- ordered In0.75Ga0.25P (No. 115), -0.8% biaxial strain in the (001) plane: DFT (PBE) (remark: without LO-TO splitting) highest-frequency Γ mode without LO–TO splitting 337 cm-1
- beta-GaS (No. 194): PBE+D3 (remark: without LO-TO splitting) highest-frequency Γ mode without LO–TO splitting 365 cm-1; vs measured: highest zone-centre phonon 359 cm⁻¹ (layered hexagonal, Raman spectroscopy)
- Pb2ZnSe3 (Immm): PET-OMat-S (machine-learned potential) (remark: without LO-TO splitting) highest-frequency Γ mode without LO–TO splitting 145 cm-1
- Li2AuCl3 (No. 164): SevenNet-l3i5 (machine-learned potential) (remark: without LO-TO splitting) highest-frequency Γ mode without LO–TO splitting 355 cm-1